Calculated properties

[DFT (PBEsol)] TaNb3AsBi3 (Pmm2), +2.4% uniaxial strain along [010]: density of states within about 0.2 eV of the Fermi level = 0.298 states/eV per atom, energy relative to the unstrained cell = 3.387 meV/atom, uniaxial stress, positive in tension = 1.981 GPa
[DFT (PBEsol)] RuPdAl2 (Fm-3m): density of states within about 0.2 eV of the Fermi level = 0.354 states/eV per atom, mean Fermi velocity = 4.908 10⁵ m/s, Drude plasma energy (mean over directions) = 4.917 eV, resistivity times mean free path, ρλ (mean over directions) = 14.01 10⁻¹⁶ Ω m²
[mBEEF] BaIrO₂ (Cmcm, orthorhombic): density of states within about 0.2 eV of the Fermi level = 0.411 states/eV per atom
[HSE06 hybrid DFT] WPd₂Ag (P4/mmm, tetragonal), (001) plane strained biaxially by -0.75%: density of states within about 0.2 eV of the Fermi level = 0.354 states/eV per atom, mean Fermi velocity = 7.061 10⁵ m/s, energy relative to the unstrained cell = 2.059 meV/atom, mean in-plane stress, positive in tension = -2.283 GPa
[r2SCAN+SOC] VW₄ (R3̄m, rhombohedral): density of states within about 0.2 eV of the Fermi level = 0.388 states/eV per atom
[HISS+SOC] La₄CuIn₃ (Pmm2, orthorhombic), +0.5% strain applied along the [010] axis: density of states within about 0.2 eV of the Fermi level = 0.667 states/eV per atom
[PBEsol+SOC] CaIrCoSi₂ (I4̄m2, tetragonal): density of states within about 0.2 eV of the Fermi level = 0.347 states/eV per atom
[DFT (PBEsol)] GaO (F-43m): density of states within about 0.2 eV of the Fermi level = 0.364 states/eV per atom, mean Fermi velocity = 6.178 10⁵ m/s, energy relative to the Immm structure = 514.3 meV/atom
[HSE06 hybrid DFT] Mo5Pt (Cmmm), on the lattice of V5Pt: density of states within about 0.2 eV of the Fermi level = 0.702 states/eV per atom
[r2SCAN+rVV10] NbNi₂ (Immm, orthorhombic), (001) plane strained biaxially by +2.4%: density of states within about 0.2 eV of the Fermi level = 0.690 states/eV per atom, mean Fermi velocity = 3.795 10⁵ m/s, energy relative to the unstrained cell = 15.86 meV/atom, mean in-plane stress, positive in tension = 8.170 GPa
[r2SCAN+rVV10] CuFeSb (P4/nmm, tetragonal): density of states within about 0.2 eV of the Fermi level = 0.372 states/eV per atom, spin polarisation near the Fermi level = -21.75 %, largest spin moment on one atom = 2.804 μB [measured: ordered moment 1.5 μB (for Fe, neutron powder diffraction)]
[DFT (PBEsol)] InPtPd₂ (P4/mmm, tetragonal): density of states within about 0.2 eV of the Fermi level = 0.804 states/eV per atom, mean Fermi velocity = 3.625 10⁵ m/s, shear modulus (Hill average) = 58.24 GPa, Young's modulus (Hill average) = 158.6 GPa, elastic constant C11 = 238.1 GPa, elastic constant C12 = 163.0 GPa
[DFT (PBEsol)] Nb2Co (I4/mcm), -1.5% biaxial strain in the (110) plane: density of states within about 0.2 eV of the Fermi level = 0.896 states/eV per atom, energy relative to the unstrained cell = 5.666 meV/atom, mean in-plane stress, positive in tension = -4.190 GPa
[optPBE-vdW] HfMoS₃Te (P3m1, trigonal): density of states within about 0.2 eV of the Fermi level = 0.333 states/eV per atom
[DFT-LDA] Pt2NiGa (P4/mmm): density of states within about 0.2 eV of the Fermi level = 0.921 states/eV per atom, mean Fermi velocity = 2.813 10⁵ m/s, largest spin moment on one atom = 0.001 μB
[rev-vdW-DF2] Ti2NiSi (P4/mmm): density of states within about 0.2 eV of the Fermi level = 1.116 states/eV per atom, mean Fermi velocity = 2.712 10⁵ m/s
[MS2] LaYSeTe (R3m): density of states within about 0.2 eV of the Fermi level = 0.444 states/eV per atom, mean Fermi velocity = 4.533 10⁵ m/s
[r2SCAN+SOC] PdZn₃ (I4/mmm, tetragonal): density of states within about 0.2 eV of the Fermi level = 0.202 states/eV per atom, mean Fermi velocity = 10.69 10⁵ m/s
[DFT-LDA] Sc5Co4Ni (P4/mmm), +2.4% uniaxial strain along [100]: density of states within about 0.2 eV of the Fermi level = 0.661 states/eV per atom, spin polarisation near the Fermi level = 7.02 %, largest spin moment on one atom = 0.176 μB
[DFT (PBEsol)] Li₃Ga (Fm3̄m, cubic): density of states within about 0.2 eV of the Fermi level = 0.393 states/eV per atom, mean Fermi velocity = 8.130 10⁵ m/s
[MS-B86bl] Ti2AlN (P63/mmc), +1% biaxial strain in the (0001) plane, other dimensions held: density of states within about 0.2 eV of the Fermi level = 0.453 states/eV per atom, energy relative to the unstrained cell = 3.011 meV/atom, mean in-plane stress, positive in tension = 3.661 GPa
[v2-sregTM] Sn₂Si₂CGe₃ (Amm2, orthorhombic), -3% strain applied along the [001] axis (remark: doubtful: the k-mesh, or the interpolation on it, may be too coarse): density of states within about 0.2 eV of the Fermi level = 0.143 states/eV per atom
[HSE03+SOC] W₂NbSb (P4₂/mmc, tetragonal), cell parameters taken from Ta₂NbSb: density of states within about 0.2 eV of the Fermi level = 0.533 states/eV per atom
[AM05] Sc₃ZnAl₂ (P4/mmm, tetragonal): density of states within about 0.2 eV of the Fermi level = 0.573 states/eV per atom
[r2SCAN meta-GGA] Ta₂TiWSi₄ (Pmm2, orthorhombic): density of states within about 0.2 eV of the Fermi level = 0.402 states/eV per atom
[HLE17] SrAlSi (Cmcm, orthorhombic), cell parameters taken from CaAlSi: density of states within about 0.2 eV of the Fermi level = 0.484 states/eV per atom
[PBEsol+SOC] LaSrSb₂As₂ (Amm2, orthorhombic) (remark: doubtful): density of states within about 0.2 eV of the Fermi level = 0.358 states/eV per atom
[DFT (PBEsol)] Ti₆N (P3̄1m, trigonal), (0001) plane strained biaxially by +1.5%: density of states within about 0.2 eV of the Fermi level = 0.908 states/eV per atom, energy relative to the unstrained cell = 5.407 meV/atom, mean in-plane stress, positive in tension = 3.724 GPa
[SCAN] PtLiZn (I4mm, tetragonal), cell parameters taken from PtAuZn: density of states within about 0.2 eV of the Fermi level = 0.250 states/eV per atom, mean Fermi velocity = 9.251 10⁵ m/s
[HSE06 hybrid DFT] Ca₂In (I4/mmm, tetragonal): density of states within about 0.2 eV of the Fermi level = 0.542 states/eV per atom, mean Fermi velocity = 6.839 10⁵ m/s
[r2SCAN meta-GGA] MgZnAl (F4̄3m, cubic): density of states within about 0.2 eV of the Fermi level = 0.333 states/eV per atom, mean Fermi velocity = 10.39 10⁵ m/s, Drude plasma energy (mean over directions) = 7.330 eV, resistivity times mean free path, ρλ (mean over directions) = 10.35 10⁻¹⁶ Ω m²
[DFT-LDA] ZrInSe (P4/nmm): density of states within about 0.2 eV of the Fermi level = 0.499 states/eV per atom